MgRuSn4 in No. 140 / r²SCAN+rVV10 / volume: 21 Å3/atom; vs experiment: volume = 21.21 Å³/atom (diffraction)
Mn2CoPb in No. 44 / r2SCAN / volume: 16 Å3/atom
Ba3Si6O12N2 in No. 147 / r²SCAN+rVV10 / volume: 14 Å3/atom
Th2Cu2Sn in No. 127 / r²SCAN+rVV10 / volume: 22 Å3/atom
cubic K2TeCl6 / r²SCAN+rVV10 / volume: 28 Å3/atom; vs experiment: volume = 28.96 Å³/atom (diffraction)
TiV3O9 in No. 4 / r²SCAN+U / volume: 12 Å3/atom
Ta6Fe16Ge7 in No. 225 / r2SCAN / volume: 13 Å3/atom
P in No. 12 / r²SCAN+D4 / volume: 26 Å3/atom; vs experiment: P (Cmce): volume = 19.03 Å³/atom (293 K, diffraction)
Er2Os3Ir in No. 194 / r2SCAN / volume: 18 Å3/atom
CClF3 in No. 36 / r²SCAN+D4 / volume: 16 Å3/atom
V2F7 in C2/c / r²SCAN+U / volume: 14 Å3/atom
La3YO6 in No. 148 / SCAN / volume: 17 Å3/atom
Li2CeMnO4 in No. 119 / r²SCAN+U / volume: 11 Å3/atom
GeMoO4 in I41md / r²SCAN+U / volume: 10 Å3/atom
Sr2ScF7 in No. 14 / r2SCAN / volume: 14 Å3/atom
cubic perovskite SrSiO3 / r2SCAN / volume: 10 Å3/atom; vs experiment: SrSiO3 (C2/c): volume = 14.92 Å³/atom (293 K, diffraction)